Simulation summary

Calculations on trigonal Hf2Zr4CB5 (P3m1) with SevenNet-0 (machine-learned potential) yield a bulk modulus of 164 GPa. With Tersoff (force field), we obtain for hexagonal SiGe (P63mc) (-1.5% isotropic strain within the (11-20) plane) (remark: without LO-TO splitting) a top optical phonon of 524 cm-1. Experiment gives Si0.5Ge0.5 (diamond-type random alloy, Fd-3m) a highest zone-centre phonon of 490 cm⁻¹ (film, 300 K, Raman scattering).